Computed values

Crystal, Space group, System, Functional, Remark, Result, expt.
V2Mo2O11, P1, -, r2SCAN+U, -, "electronic permittivity 5.39; lowest optical vibration 29 cm⁻¹; highest vibration at Γ, with the longitudinal shift 1067 cm⁻¹; largest principal refractive index 2.56; largest principal Born charge of Mo 10.34 e", -
As₃GaMgSi, #9, -, r2SCAN+rVV10, -, volume 23.0 Å³ per atom, -
thorium hafnium selenide (ThHf₈Se₁₈), #166, -, r2SCAN+rVV10, -, shear modulus 22 GPa; Young's modulus 55 GPa, -
Ge2Te3, R-3m, -, r2SCAN+rVV10, -, theoretical band gap 0.00 eV, -
NaSmGeO4, Pnma, -, HSE06 hybrid DFT, 4f levels left out, theoretical band gap 5.38 eV, -
calcium tantalum oxide (CaTa₄O₁₁), #182, -, r2SCAN meta-GGA, -, theoretical band gap 4.09 eV, band gap = 4.5 eV (optical transmission)
Cs₂INdO₆, #225, -, r2SCAN+rVV10, -, shear modulus 65 GPa; Young's modulus 164 GPa, -
barium magnesium bismuth antimonide (BaMg₂BiSb), #10, -, r2SCAN meta-GGA, -, electronic permittivity by r2SCAN 9.54, -
strontium neodymium telluride (SrNd₃Te₄), #221, -, r2SCAN meta-GGA, -, least plasma energy over polarisations 4.79 eV; ratio of the second-greatest to the greatest of the three principal plasma energies 1; share of sunlight that a flat surface absorbs 51 %; transmittance of daylight through a film 10 nm thick 88 %; plasmonic quality −ε1/ε2 at 633 nm 0.00; reflectance at 633 nm 17 %, -
Ni3InGa2, P6/mmm, pair: Ga In, a learned potential, -, "cost of the cheapest exchange of two atoms by a learned potential, in cells that it relaxed and DFT didn't 0.25 eV; height of the lowest other order in the smallest cells, or in any if it lies clearly below the crystal, by a learned potential, in cells that it relaxed and DFT didn't 39 meV per atom", -
BaCaS₄SeSnSr₂, #1, start: r²SCAN, G0W0@r2SCAN, -, least direct gap by G0W0 from r2SCAN 2.75 eV; excess of the least direct gap over the band gap by G0W0 from r2SCAN 0.00 eV, -
NaSbSe2, R-3m, -, r2SCAN meta-GGA, -, "electronic permittivity 10.64; lowest optical vibration at Γ 48 cm⁻¹; highest vibration at Γ, with the longitudinal shift 206 cm⁻¹; mean frequency of the polar vibrations 49 cm⁻¹", -
BH₄Pd₅, #12, -, r2SCAN meta-GGA, -, density 9.26 g/cm³; energy above competing phases 37 meV/atom; cohesive energy 3.72 eV/atom; states at Fermi level 0.22 per eV per atom, -
silver palladium oxide (Ag₂PdO₃), #74, -, r2SCAN meta-GGA, -, theoretical band gap 0.00 eV, -
BaGeSi, #109, -, r2SCAN meta-GGA, -, net moment 0.00 μB per atom, -
sodium gallium tin nitride (NaGaSnN₂), #186, (101̄0) surface, r2SCAN meta-GGA, -, surface energy 1.38 J/m², -
scandium tungsten oxide (Sc₂WO₆), #150, -, HSE06 hybrid DFT, -, theoretical least direct gap 4.75 eV; density 5.85 g/cm³; energy above competing phases 16 meV/atom, -
BeSiO3, Cc, -, r2SCAN meta-GGA, -, volume 10.5 Å³ per atom, -
cadmium silicon phosphide (CdSiP₂), #29, -, HSEsol, -, net moment 0.00 μB per atom, -
Ac4SbS3, I4/mmm, -, "r2SCAN, for the best-conducting or the mean polarisation", -, energy of the lowest plasmon for the best-conducting or the mean polarisation 1.95 eV, -
Ga₂GeN₄Zn, #31, temperature: 300, Boltzmann equation in r2SCAN, -, "mean lattice thermal conductivity at 300 K by the Boltzmann equation in r2SCAN 91.39 W/(m K); lattice thermal conductivity in r2SCAN at 300 K in the worst direction 89.0 W/(m K); ratio of the best direction's lattice thermal conductivity to the worst's at 300 K by the Boltzmann equation in r2SCAN 1.06; mean width of the phonons, as a share of their frequency, at 300 K by the Boltzmann equation in r2SCAN 0.45 %; share of the lattice thermal conductivity that is tunnelling between modes at 300 K by the Boltzmann equation in r2SCAN 0.26 %", -
Sn3TeSe2, P21/c, "temperature: 600, bands: hse06, carriers: electrons, doping: 19", phonons at Γ and the response to a field (r2SCAN+rVV10), -, "static permittivity, as AMSET was given it 32.2; polar phonon's effective energy 19 meV", -
Cs2CrTe2, Ibam, (130) surface, r2SCAN meta-GGA, -, work function 1.97 eV, -
lithium protactinium oxide (LiPaO₃), #167, -, r2SCAN meta-GGA, -, net moment 0.00 μB per atom, -